According to HSE06, dicesium telluride (Cs2Te) in No. 63 has a calculated band gap of 2.1 eV. In experiments on Cs2Te (Pnma), the band gap is 3.2 eV (p-type).

At the r²SCAN+D3 level, brucite MDH shows a volume of 8 Å³/atom. When Mg(OH)2 (P-3m1) is measured, the volume is 8.20 Å³/atom (diffraction).

At the r²SCAN level, ScMnBe4 in F-43m (no spin) shows a density of 3.61 g/cm³, a cohesive energy of 3.76 eV/atom and a states at Fermi level of 0.86 per eV per atom.

At the r²SCAN+U level, VF4 in P21/c shows a volume of 13 Å³/atom. In the lab, it shows a volume of 12.83 Å³/atom (diffraction).